NiPt5 (space group P-62m) / DFT-r2SCAN / avg. Bader charge (Ni): 0.55 e / avg. Bader charge (Pt): -0.11 e
orthorhombic Nb3Be3Ga2 (space group Cmcm) / DFT-r2SCAN / absorption cross section per unit volume of a small sphere in water from 400 to 700 nm: 13 μm²/μm³ / absorption cross section per unit volume of a small sphere in water from 700 to 1350 nm: 5.0 μm²/μm³
K3Na2LiTeO6 (space group Cc) / DFT-r2SCAN / shear modulus: 32.8 GPa / E: 83.3 GPa / Poisson's ratio: 0.27 / density ρ: 3.52 g/cm3 / bulk modulus under hydrostatic loading: 60.6 GPa / A_U: 0.82
tetragonal VFe2Pt (space group P4/mmm) / DFT-r2SCAN / E_form: -0.32 eV atom⁻¹
Ag4ZnGa5 (space group C2/m) / DFT-r2SCAN / bare Drude plasma energy: 6.78 eV / minimum unscreened plasma energy over polarizations: 5.94 eV / ħω of the lowest plasmon: 10.95 eV / plasmonic figure of merit −ε′/ε″ at 633 nm: 1.2 / solar absorptance at zero transmittance: 21 % / luminous transmittance of a 10 nm thick film: 19 %
CsTl(HF2)2 (space group I422) / r2SCAN shifted to the HSE06 gap / direct-transition absorption onset at α = 1 × 10⁴ cm⁻¹: 7.00 eV / calculated absorption threshold measured from the band-gap energy: 0.55 eV / direct-transition absorption onset at α = 10 × 10⁴ cm⁻¹: 7.01 eV / absorption coefficient at 589 nm from direct transitions: 0.00 per μm / theoretical maximum power conversion efficiency of a 0.5 μm thick solar cell from direct absorption: 0.0 %
Y2PtSi3 (space group Imm2) / DFT-r2SCAN / avg. Bader charge (Y): 1.74 e / avg. Bader charge (Pt): -2.17 e / avg. Bader charge (Si): -0.44 e
monoclinic V2Co3Pt4 (space group C2/m) / DFT-r2SCAN / magnetic moment at the V site: -0.89 Bohr magnetons
Mg4Ni (space group I4/m) / DFT-r2SCAN / ε_2 at 3 eV excluding the intraband (Drude) term: 8.9 / ε_2 at 5 eV excluding the intraband (Drude) term: 1.9
Sc2IrSi (space group P21/m) / DFT-r2SCAN / ε_2 at 3 eV excluding the intraband (Drude) term: 13 / ε_2 at 5 eV excluding the intraband (Drude) term: 11
monoclinic RbErP2Se7 (space group C2) / r2SCAN+rVV10 (remark: 4f levels left out) / energy above the convex hull: 7 meV atom⁻¹ / density ρ: 4.36 g/cm3
rhombohedral K3Tb3ThSe8 (space group R-3m) / r2SCAN+rVV10 / E(VB) − E(VB−1): 0.00 eV
orthorhombic ZrIr (space group Cmcm) / DFT-r2SCAN / average volume per atom: 18.2 Å³/atom [lab value: ZrIr (Pm-3m): volume = 18.26 Å³/atom (diffraction)]
1T-Li2MnO2 / r2SCAN+U / hole effective mass m_h* in the (001) plane: 6.2 m0 / m*_h,∥c: 7.6 m0
monoclinic BaPb2F6 (space group C2/m) / r2SCAN shifted to the HSE06 gap with spin–orbit coupling / principal index of refraction at λ = 589 nm with vibration direction 6° from c: 1.64 / n (E ∥ b, λ = 589 nm): 1.66 / n (λ = 589 nm, E nearly ⊥ bc): 1.67
tetragonal LaAgInGa2 (space group I-4m2) / DFT-r2SCAN / Drude plasma frequency: 4.01 eV / RMS Fermi velocity: 7.33 ×10⁵ m/s / product of resistivity and mean free path: 23.9 ×10⁻¹⁶ Ω m² / smallest principal plasma frequency: 3.21 eV / plasma frequency along the direction where it is highest: 4.36 eV / ρ_0λ along the best axis: 22.1 ×10⁻¹⁶ Ω m²
monoclinic Np2Tc3Si4 (space group P21/c) / DFT-r2SCAN / magnetization M: 0.77 Bohr magnetons per atom
rhombohedral CaNi(CO3)2 (space group R-3) / r2SCAN+U / slope of E_g versus pressure: 19.4 meV/GPa / calculated ∂E_g/∂(ln V): -2.02 eV / slope of ln(magnetic moment) vs. ln(volume): -0.02 / bulk modulus under hydrostatic loading: 104 GPa
Sc6Ir5Ga (space group Immm) / DFT-r2SCAN / bulk resistivity times mean free path along the axis where the product is largest: 39.8 ×10⁻¹⁶ Ω m²
trigonal CaZrWO6 (space group P-31c) / DFT-r2SCAN / calculated electronic band gap: 3.93 eV
tetragonal GaZrSbO6 (space group P42nm) / r2SCAN shifted to the HSE06 gap / direct-transition absorption onset at α = 1 × 10⁴ cm⁻¹: 5.11 eV / calculated absorption threshold measured from the band-gap energy: 0.69 eV / direct-transition absorption onset at α = 10 × 10⁴ cm⁻¹: 5.70 eV / absorption coefficient at 589 nm from direct transitions: 0.00 per μm / theoretical maximum power conversion efficiency of a 0.5 μm thick solar cell from direct absorption: 0.0 %
triclinic FeTi(PO4)2 (space group P1) / r2SCAN+U / avg. Bader charge (Fe): 1.59 e / avg. Bader charge (Ti): 2.48 e / avg. Bader charge (P): 3.90 e / avg. Bader charge (O): -1.48 e
SrLa4Pt4 (space group I4/m) / DFT-r2SCAN / compression modulus: 51 GPa
Pb (space group Im-3m) / DFT-r2SCAN / bare Drude plasma energy: 9.81 eV / ħω of the lowest plasmon: 12.19 eV / plasmonic figure of merit −ε′/ε″ at 633 nm: 1.1 / solar absorptance at zero transmittance: 19 % / luminous transmittance of a 10 nm thick film: 22 % / avg. Im ε_inter for λ from 800 to 2500 nm: 16 [lab value: Pb (Fm-3m): plasma energy = 7.36 eV (from a Drude fit to permittivity)]